Simulation summary

Q: What does r2SCAN give for MnRh3P in P4/nmm, #129?
A: The net magnetization is 0.00 μB per atom.

Q: What does r2SCAN give for TbBiNb2O8 in P2, #3?
A: The static dielectric constant ε_0 is 31.8.

Task: estimate the r²SCAN, averaged at 300 K result for Mn2TlAsSe in I4mm, #107.
Answer: avg. m_h* 1.21 m₀

Task: estimate the r2SCAN result for ThBe2Ge2 in I4/mmm.
Answer: mass per unit volume 7.89 g/cm³, energy of cohesion 4.60 eV per atom and electronic DOS g(E_F) 0.246 per eV per atom

Q: What does r2SCAN give for CsCl-type YPd?
A: The average volume per atom is 21.4 Å³ per atom.

Q: What does r2SCAN give for Nb2CN in P63/mmc?
A: The net magnetization is 0.00 μB per atom.

Q: What does r2SCAN give for Ag2YBiS4 in R-3m?
A: The electron band mass is 0.23 m₀.

Task: estimate the r2SCAN result for LuCo(BO3)2 in R-3.
Answer: mass per unit volume 6.17 g/cm³, ΔE vs. competing phases 51 meV per atom and energy of cohesion 6.44 eV per atom

Q: What does r²SCAN with independent particles and LDA's gap, where absorption reaches 1 per μm give for CaIn2S4 in P-3m1, #164 (gap: own, wavelength: 589, thickness: 500)?
A: The photon energy at which the absorption coefficient reaches 1 μm⁻¹ is 1.39 eV.

Q: What does LDA give for Li5MgSiP in P-6m2, #187?
A: The TD-DFT optical penetration depth δ_p at λ = 30.4 nm is 626.8 nm, the TD-DFT optical penetration depth δ_p at λ = 58.4 nm is 101.2 nm, the reflectance at a wavelength of 30.4 nm from time-dependent density functional theory is 0.02 %, the reflectance at a wavelength of 58.4 nm from time-dependent density functional theory is 1.4 % and the optical penetration depth at 30.4 nm divided by that at 58.4 nm is 6.2.

Task: estimate the r2SCAN result for CuAlAsI in R3m, #160.
Answer: electron band mass 0.17 m₀

Q: What does r2SCAN give for LaScZr in P-6m2?
A: The theoretical energy band gap is 0.00 eV.

Task: estimate the HSE06 result for Ba2SnPoO6 in Fm-3m.
Answer: theoretical energy band gap 2.58 eV

Q: What does r²SCAN, from the Fermi surface give for Y2MgCu2 in Cmmm, #65?
A: The mean plasma energy ħω_p is 4.09 eV.

Task: estimate the an optimally tuned hybrid with spin-orbit coupling result for Li2Te in F-43m.
Answer: theoretical energy band gap 3.31 eV

Task: estimate the PBEsol result for Rb2Nb4O5F2 in I4/mmm, #139.
Answer: mass per unit volume 5.71 g/cm³ and electronic DOS g(E_F) 0.18 per eV per atom

Q: What does PET-OMAD, Reuss's bound at 300 K (on a structure that the potential relaxed and DFT didn't) give for LiSrP in P63/mmc?
A: The MLFF Reuss bound on the bulk modulus at T = 300 K is 41 GPa.

Q: What does G0W0 from r²SCAN give for YMgPS in P3m1, #156?
A: The minimum direct G0W0 band gap (r2SCAN starting point) is 3.47 eV and the E_g,dir − E_g (G0W0 on r2SCAN) is 0.87 eV.

Q: What does r2SCAN give for BiBO3 in Pnma, #62?
A: The enthalpy of formation is -1.94 eV per atom.

Q: What does PBE, from the optical spectrum give for LiMg2In in Fm-3m, #225 (wavelength: 250, thickness: 10)?
A: The conduction-electron plasma energy is 4.92 eV.

Task: estimate the PBEsol, Reuss's bound at 300 K result for trigonal BaSi2 in P-3m1, #164.
Answer: bulk modulus in the Reuss approximation at 300 K calculated with the PBEsol functional 53.4 GPa
Experimentally, BaSi2 (Pnma) has a bulk modulus of 27.94 GPa (powder, high-pressure X-ray diffraction).

Q: What does r2SCAN give for KCd4P3 in R-3m, #166?
A: The maximum eigenvalue of the hole effective-mass tensor is 1.89 m₀, the energy separation to the next band at the valence band maximum is 0.00 eV, the minimum energy separation to the next conduction band for states near the CBM is 0.75 eV, the minimum VB1–VB2 splitting over states near the VBM is 0.00 eV and the N_v*K* (electrons) is 1.1.

Q: What does r²SCAN+rVV10 give for ThPd2 in I4/mmm, #139?
A: The enthalpy of formation is -0.90 eV per atom.

Q: What does r2SCAN give for Lu3YMg2B4 in P-3m1?
A: The mass per unit volume is 6.77 g/cm³, the ΔE vs. competing phases is 83 meV per atom, the energy of cohesion is 4.94 eV per atom and the electronic DOS g(E_F) is 0.54 per eV per atom.

Task: estimate the DD-r²SCANH with spin-orbit coupling result for Cu2TeS3 in Cc, #9.
Answer: minimum direct energy gap less the fundamental gap with the dielectric-dependent hybrid DD-r²SCANH 0.23 eV

Task: estimate the a learned potential, Reuss's bound at 300 K, on a structure that the potential relaxed and DFT didn't result for Y3TiBi5 in P63/mcm.
Answer: MLFF Reuss bound on the bulk modulus at T = 300 K 63.5 GPa

Task: estimate the HSE06 result for AgBa2PF2 in P63/mmc, #194.
Answer: theoretical energy band gap 1.64 eV

Task: estimate the r²SCAN, from the optical spectrum result for TaSi2 in I4/mmm, #139.
Answer: conduction-electron plasma energy 5.85 eV
In the lab, TaSi2 (P6222) shows a plasma energy of 2.6 eV (optical).

Task: estimate the r²SCAN, for one domain at 0 K result for KTaP2O6(P2O7) in P212121, #19.
Answer: unsigned longitudinal piezoelectric modulus d in the c direction 0.0 pC/N

Q: What does HSE06 give for Li2Cd3SiAs4 in I-42m, #121?
A: The theoretical energy band gap is 0.66 eV.

Q: What does r2SCAN give for eta-Ti3N2 in R-3m?
A: The room-temperature resistivity is 41.7 μΩ·cm.

Q: What does isotropic Eliashberg theory in PBEsol give for AgCdSb in F-43m, #216?
A: The isotropic Eliashberg T_c is 1.1 K.